Simulation summary

Task: estimate the mBEEF result for intermetallic Y2TiAu6 in P6/mmm, no. 191.
Answer: spin polarisation near the Fermi level 6.14 % and largest spin moment on one atom 1.230 μB

Q: What does r2SCAN+D3(BJ) give for C22H12N2O2S in P-1, no. 2 (at a pressure of 1 GPa)?
A: The volume is 9.2 Å³/atom.
In the lab, C22H12N2O2S (P-1) at ambient pressure shows a volume of 10.21 Å³/atom (173 K, diffraction).

Task: estimate the r2SCAN result for intermetallic MgRh6Cu in C2/m, no. 12.
Answer: calculated band gap 0.00 eV

Task: estimate the vdW-DF2 result for C6H2B2Cl2O4 in P-1, no. 2.
Answer: volume 13.3 Å³/atom
When it is measured, the volume is 13.04 Å³/atom (100 K, diffraction).

Task: estimate the WC result for ordered Hf0.5Zr0.5CoAuZn in P-4m2, no. 115 (remark: doubtful: it includes the strain energy of another functional's geometry).
Answer: energy of formation -0.28 eV/atom

Task: estimate the HSE06 result for TiSnSe in P4/nmm.
Answer: calculated band gap 0.00 eV

Task: estimate the r2SCAN result for NaSr2Fe2N3 (sodium strontium iron nitride) in C2/c, no. 15 (remark: doubtful).
Answer: hole mass (harmonic mean over directions) 1.220 m_e

Task: estimate the HSE12 result for intermetallic Fe6In2SnPb3 in Imm2, no. 44 (at a pressure of 9 GPa) (remark: not the ground state).
Answer: calculated band gap 0.00 eV

Task: estimate the PBEsol result for intermetallic CrMo4Ni in P3m1, no. 156 (keeping the WMo4Ni lattice).
Answer: net moment 0.13 μB/atom

Task: estimate the PET-OMat-S (machine-learned potential) result for ordered Ta0.5Nb0.5Co2Mo in P-4m2, no. 115.
Answer: lowest optical phonon at the zone centre (negative if imaginary) 46.86 cm⁻¹

Task: estimate the PBEsol result for intermetallic Ti2Rh4NiPd in Cmmm, no. 65.
Answer: density of states within about 0.2 eV of the Fermi level 0.885 states/eV per atom

Q: What does vdW-DF2 give for NbGe2 (niobium germanide) in I4/mmm, no. 139 (+1.5% biaxial (001) strain at constant perpendicular cell length)?
A: The density of states within about 0.2 eV of the Fermi level is 0.422 states/eV per atom, the mean Fermi velocity is 5.615 10⁵ m/s, the energy relative to the unstrained cell is 5.942 meV/atom and the mean in-plane stress, positive in tension is 3.409 GPa.

Q: What does LAK give for TiSi4C5 in R3m, no. 160?
A: The calculated band gap is 1.43 eV.

Task: estimate the SCAN0 result for LiGeBiS3 in P3m1.
Answer: calculated band gap 2.37 eV

Q: What does PBEsol give for ordered Ge0.5Si0.5O2 in I41md, no. 109 ((001)-plane biaxial strain: -3%) (remark: without LO-TO splitting)?
A: The top optical phonon is 941 cm-1.

Task: estimate the SCAN result for ordered Ga0.5Al0.5As0.5Sb0.5 in Pmc21, no. 26.
Answer: calculated band gap 0.34 eV